1. NbNO (space group I41md): PET-MAD-S 1.6 (machine-learned potential) volume 13.1 Å³ per atom; vs expt.: NbNO (P21/c): volume = 10.65 Å³/atom (diffraction)
2. CaTaNb2O6 (space group Amm2), constrained to the SrTaNb2O6 lattice: DFT-LDA mean distance to the nearest neighbour 2.015 Å, mean distance from the Ca site to its 10 nearest neighbours 2.619 Å
3. CaTiO3 (space group R3m): WC theoretical band gap 2.31 eV; vs expt.: CaTiO3 (orthorhombic perovskite, Pnma): band gap = 3.62 eV (powder, 300 K, UV-vis diffuse reflectance)
4. TaWTe3S, nanosheet: HSE work function 5.22 eV